Calculated properties

tetragonal As3 B1 Ga2 (space group I4̄m2) by r2SCAN meta-GGA → unit-cell edge length a 3.774 Å, unit cell dimension c 16.44 Å, volumetric mass density 5.318 g cm⁻³, ⟨dNN⟩ 2.299 Å, shortest interatomic contact 2.200 Å
YbNbO4 (space group I41/amd) by r2SCAN meta-GGA → Hill shear modulus 37.91 GPa, Young's modulus (Voigt–Reuss–Hill average) 104.9 GPa, c11 258.8 GPa, c12 89.89 GPa, c13 93.59 GPa, c33 279.5 GPa
orthorhombic Ag2 Fe1 La5 (space group Pbam), (010)-oriented surface, 12.2 Å slab by r2SCAN meta-GGA (remark: doubtful: it includes the strain energy of another functional's geometry) → surface formation energy 0.69 J/m2
TaPtTe5 (space group Cmcm), neutral H interstitial, 42-atom cell, from the pure elements by rVV10 → formation enthalpy 0.81 eV
tetragonal Co1 Cr1 Pt2 (space group P4/mmm) by r2SCAN meta-GGA → unit-cell edge length a 3.861 Å, unit cell dimension c 3.727 Å; vs measured: a = 3.819, c = 3.746 Å (diffraction)
orthorhombic Cl4 Os1 (space group Cmmm) by r²SCAN+D3(BJ)-ATM → calculated largest gap near EF 1.014 eV, calculated HOMO-LUMO energy gap ΔEHL 1.014 eV
tetragonal H5 La2 (space group I4₁/amd) by HSE06 hybrid DFT → electronic density of states near the Fermi level (within about 0.4 eV) 0.128 states/eV per atom
orthorhombic S2 Se1 Te1 Zn4 (space group Pmm2), neutral Se-site vacancy (V_Se), 32-atom cell, chemical potentials of the pure elements by MACE-MPA-0+D3(BJ) (machine-learned potential) → formation enthalpy 3.44 eV